{"compound": "Ni6InSnBiSb", "space_group": "Pmm2, No. 25", "method": "GGA-PBE", "atomic volume [Å³ per atom]": 16.3}
{"compound": "HfGe2Si3N8", "space_group": "Cm, No. 8", "method": "GGA-PBEsol", "remark": "doubtful: the cell and its end members may not have kept one structure", "formation energy referenced to the Imm2 phases of Ge3Si3N8 and Hf3Si3N8 [meV per atom]": 72.82}
{"compound": "BaCaF4", "space_group": "R-3m, No. 166", "system": "(11-20)-oriented surface, 8.3 Å film", "method": "PW91", "theoretical E_gap [eV]": 5.51}
{"compound": "C40 TaSi2", "system": "(0001)-oriented surface, 10.9 Å film", "method": "GGA-PBEsol", "γ_surf [J/m2]": 2.62}
{"compound": "WMo3S8", "space_group": "Pm, No. 6", "method": "SevenNet-l3i5+D3(BJ) (machine-learned potential)", "Hill shear modulus [GPa]": 32.37, "VRH-averaged elastic modulus E [GPa]": 83.56, "Voigt-Reuss-Hill Poisson ratio ν_VRH": 0.291}
{"compound": "InSb3Te6", "space_group": "Cm, No. 8", "method": "LDA", "remark": "doubtful", "DOS within ~0.2 eV of EF [states/eV per atom]": 0.109}
{"compound": "LaGaO3", "space_group": "Imma, No. 74", "method": "r²SCAN+D3(BJ)", "theoretical E_gap [eV]": 4.26, "measured": "LaGaO3 (Pnma): band gap 4.4 eV"}
{"compound": "TaTiC2", "space_group": "P4/mmm, No. 123", "system": "(110)-oriented surface, 11.0 Å film", "method": "GGA-PBE", "average nearest-neighbor distance ⟨dNN⟩ [Å]": 2.132, "film thickness t from the outermost nuclear positions [Å]": 8.889, "min. internuclear distance [Å]": 2.060}